Computed values

At the r2SCAN+rVV10 with independent particles and HSE06's gap, at long wavelengths level, Cs2Se2 (space group Pbam) (gap: HSE06, wavelength: 480, thickness: 500) shows a long-wave refractive index by independent particles of 2.07 and a long-wave birefringence by independent particles of 0.231. According to r2SCAN, YCuS₂ (space group Pnma) has a volume of 20.7 Å³ per atom. In the lab, it shows a volume of 21.06 Å³/atom (diffraction). At the r2SCAN level, NaB3O5 (space group P21) shows a density of 2.60 g/cm³, an energy above competing phases of 29 meV/atom and a cohesive energy of 6.29 eV/atom. In experiments on (Na2O)0.25(B2O3)0.75 (alloy, amorphous), the density is 2.266 g/cm³ (annealed glass, batch composition, Archimedes in kerosene). At the r2SCAN level, CsZrTe₂ (space group P6₃/mmc) shows a volume of 35.3 Å³ per atom. At the r2SCAN+U level, MnB₂O₄ (space group C222₁) shows a density of 3.93 g/cm³. According to r2SCAN, Ni₃Pd₅ (space group P4/mmm) has a net magnetic moment of 0.54 μB per atom. At the r2SCAN level, Co₄Pt₃Sn (space group P4̄m2) shows a density of 14.09 g/cm³, an energy above competing phases of 103 meV/atom, a cohesive energy of 5.04 eV/atom and a states at Fermi level of 0.47 per eV per atom. At the r2SCAN+rVV10 level, Sr4CaSb4 (space group Cmce) shows a formation energy of -1.25 eV per atom. At the PBE level, GdRh₂Be₂ (space group P3̄m1) shows a density of 7.81 g/cm³, an energy above competing phases of 312 meV/atom, a cohesive energy of 4.82 eV/atom and a states at Fermi level of 0.41 per eV per atom. At the r2SCAN level, YbZnF₄ (space group I4₁/a) shows a formation energy of -3.32 eV per atom. According to HSE06, β-MgCl2 (space group P-3m1) has a calculated band gap of 6.86 eV. In experiments on MgCl2 (R-3m), the band gap is 9.2 eV. At the r2SCAN level, Sc₂Ni₂AsP (space group Pmn2₁) shows a density of 5.98 g/cm³, an energy above competing phases of 3 meV/atom, a cohesive energy of 5.12 eV/atom and a states at Fermi level of 0.05 per eV per atom. At the GW (G0W0@r2SCAN) level, MgBe3SiC3 (space group P21/m) (start: r²SCAN) shows a calculated band gap of 2.73 eV. According to r2SCAN+rVV10, CsAgTe (space group P6₃/mmc) has a formation energy of -0.77 eV per atom. At the PBE level, RhPd₇Se (space group Amm2) shows a net magnetic moment of 0.00 μB per atom. At the r2SCAN level, ThGe2 (space group Cmmm) shows a calculated band gap of 0.00 eV. According to r2SCAN+rVV10, ordered Ga₀.₅Al₁.₅Te₃ (space group P1) has a volume of 31.8 Å³ per atom. According to r2SCAN, Mg₃SbAs (space group P3m1) has a calculated band gap of 0.98 eV. At the DD-r2SCANH with spin-orbit coupling level, Ba2RhH5 (space group Pmn21) shows an excess of the least direct gap over the band gap by DD-r2SCANH of 0.05 eV. At the r2SCAN+rVV10 level, Li₅CCl (space group P4/mmm) shows a density of 1.52 g/cm³ and a cohesive energy of 2.76 eV/atom. At the r2SCAN+U level, WMoF6 (space group P4/mmm) shows a formation energy of -2.62 eV per atom. According to HSE06, HfTe₂ (space group P6₃mc) has a calculated least direct gap of 1.07 eV. According to r2SCAN, CsHgCl₃ (space group P6₃/mmc) has a density of 4.65 g/cm³, an energy above competing phases of 27 meV/atom and a cohesive energy of 2.42 eV/atom. According to PBE, TlFeF₄ (space group I4₁/a) has a largest atomic moment of 3.68 μB, a magnetisation of 0.00 T and a lead of parallel spins over the best other order of -3 meV per magnetic atom. According to PBEsol against the same structure, Li2BeO2 (space group Iba2) (compare: structure) has an energy in PBEsol above the lower structure in its try's report of 34 meV per atom. According to HSE06, KAlH₂ (space group Cmcm) has a formation energy of -0.22 eV per atom. At the r2SCAN level, Li₃Mg₄Al₃O₁₀ (space group C2/m) shows a net magnetic moment of 0.00 μB per atom. According to r2SCAN+rVV10, HfVI₆ (space group P3̄1m) has a bipolar splitting of 0.00 eV. At the r2SCAN+rVV10 level, W3OsC3 (space group P3m1) shows a density of 16.88 g/cm³, an energy above competing phases of 84 meV/atom, a cohesive energy of 8.22 eV/atom and a states at Fermi level of 0.18 per eV per atom. At the PBEsol, quasi-harmonic to first order level, Ca3Gd2Nb5N10 (space group R-3m) shows a mean linear thermal expansion at 300 K by PBEsol of 8.6 10⁻⁶/K, a mean linear thermal expansion from 300 to 1000 K by PBEsol of 10.0 10⁻⁶/K, a mean Grüneisen parameter at 300 K by PBEsol of 1.98 and a thermal pressure coefficient at 300 K by PBEsol of 5.45 MPa/K. At the r2SCAN level, ThMgAl (space group I4/mmm) shows a bulk modulus of 65 GPa. At the PBEsol+U+V level, Rb₂MnCl₅ (space group P4/mmm) (element: Mn) shows a mean U by linear response of 5.99 eV, a mean V to the ligands by linear response of 0.30 eV and a d share of the valence-band top by PBEsol+U+V of 7 %.